Calculated properties

crystal, symmetry, system, functional, remark, result, lab value
Rb2NbSeI2Br3, "Fmm2, no. 42", -, HISS, without LO-TO splitting, highest optical phonon frequency at Γ 369 1/cm, -
AlScGa, "P6_3/mmc, no. 194", in the MgScGa lattice, r²SCAN, -, average nearest-neighbor distance 2.810 Å; Al-site bond length averaged over the 14 nearest neighbours 3.089 Å, -
CaMgAu2Sn, "I-4m2, no. 119", -, PBEsol, -, C33 116.4 GPa; C44 17.03 GPa; Voigt-Reuss-Hill Poisson ratio ν_VRH 0.411, -
NaCl-type yttrium(III) phosphide, -, -, PET-OMAD-S (machine-learned potential), -, cell volume per atom 22.0 Å³ per atom, volume = 22.69 Å³/atom (diffraction)
Mg8In, "I4/mmm, no. 139", -, LAK, -, density of states within about 0.2 eV of the Fermi energy 0.363 states/eV per atom, -
Lu2PtO2, "I4/mmm, no. 139", -, SevenNet-l3i5 (machine-learned potential), -, formation enthalpy -2.61 eV/atom, -
baddeleyite-type titanium(IV) oxide, -, "[100], [010] shear strain component = +3%", PBEsol, -, wavenumber of the lowest-lying optical phonon at the Brillouin zone centre (negative if imaginary) 134.1 1/cm; one-third of the trace of the high-frequency dielectric tensor 7.633; long-wavelength index of refraction (isotropic average) 2.763, "unstrained TiO2 (anatase, I41/amd): refractive index = 2.55 (powder); unstrained TiO2 (rutile, P42/mnm): electronic permittivity = 7.37 (weighted mean over directions)"
VPt3, "Fmmm, no. 69", -, TM, -, net magnetic moment μ 0.17 μB/atom, "VPt3 (Cu3Au type, Pm-3m): saturation moment per atom = 0.0253 μB (atomically ordered)"
HfTaIn4, "P4/mmm, no. 123", +2% equibiaxial strain in (001), r²SCAN-L, -, density of states within about 0.2 eV of the Fermi energy 0.558 states/eV per atom; strain energy per atom 9.097 meV per atom; average in-plane stress (tensile positive) 2.969 GPa, -
Na2MnSnBr6, "R3, no. 146", -, PBEsol, -, net magnetic moment μ 0.50 μB/atom, -
Ti2WMoS2Se6, "Pmm2, no. 25", -, r²SCAN+D3(BJ), -, density of states within about 0.4 eV of the Fermi energy 0.483 states/eV per atom; frequency of the highest optical mode at Γ in the computed cell 386.9 1/cm; mixing enthalpy with respect to Pmm2 W3MoS2Se6 and Pmm2 Ti3MoS2Se6 41.55 meV per atom, -
Al6MoWCo4, "I4/mmm, no. 139", in the Ti6MoWCo4 lattice, r²SCAN, -, density of states within about 0.4 eV of the Fermi energy 0.551 states/eV per atom; degree of spin polarisation around EF -2.36 %; largest local spin magnetic moment μ_spin 0.815 μB, -
K2TaSCl5, I4mm, -, PBEsol, doubtful, electron band mass 1.29 m_e, -
Rb4LiI5, R-3m, -, PBEsol, without LO-TO splitting, highest optical phonon frequency at Γ 210 1/cm, -
Sr3ZnN2O, "P4/mmm, no. 123", -, PBEsol, -, elastic-constant Debye temperature TD 377.3 K, -
TaMo2Si6, "C222, no. 21", -, PBEsol, -, resistivity ρ at 300 K 44.3 μΩ-cm, -